Calculated properties

compound  space group  case  theory  result  measured
orthorhombic MoWN  Pmmn, no. 59  -  r2SCAN  density 13.54 g/cm^3; mean nearest-neighbor separation 2.127 Å; unit cell dimension a 2.881 Å; lattice constant b 4.177 Å; length of lattice vector c 5.990 Å; Mo–neighbour distance averaged over the 2 closest atoms 2.155 Å  -
Ga2AlAsS3  Cm  -  r2SCAN  atomic volume 22.5 Å3/atom  -
SrCaBi2O6  R3  -0.75% biaxial strain in the (10-10) plane  HLE16  ⟨ε_∞⟩ 4.243; static refractive index n(0) averaged over directions 2.060  -
stannite Cu2HgGeS4  I-42m, no. 121  +1% biaxial strain in the (110) plane  PBEsol  atomic volume 19.7 Å3/atom  unstrained Cu2HgGeS4 (I-42m): volume 19.84 Å³/atom (diffraction)
rhombohedral Ca3Bi2  R-3, no. 148  -  PET-OMat-S (machine-learned potential)  E_f -0.84 eV/atom  Ca3Bi2 (phase not stated): formation enthalpy -126 kcal/mol (298 K)
trigonal ordered Ga0.625Sc0.375N  P3m1, no. 156  -  r2SCAN+rVV10  E_f -1.11 eV/atom  -
tetragonal Pt4Cu  I4/m, no. 87  -  HSE06  bulk modulus K 241 GPa  -
tetragonal BaGe3Si  I4mm, no. 107  -  r2SCAN  E_f -0.18 eV/atom  -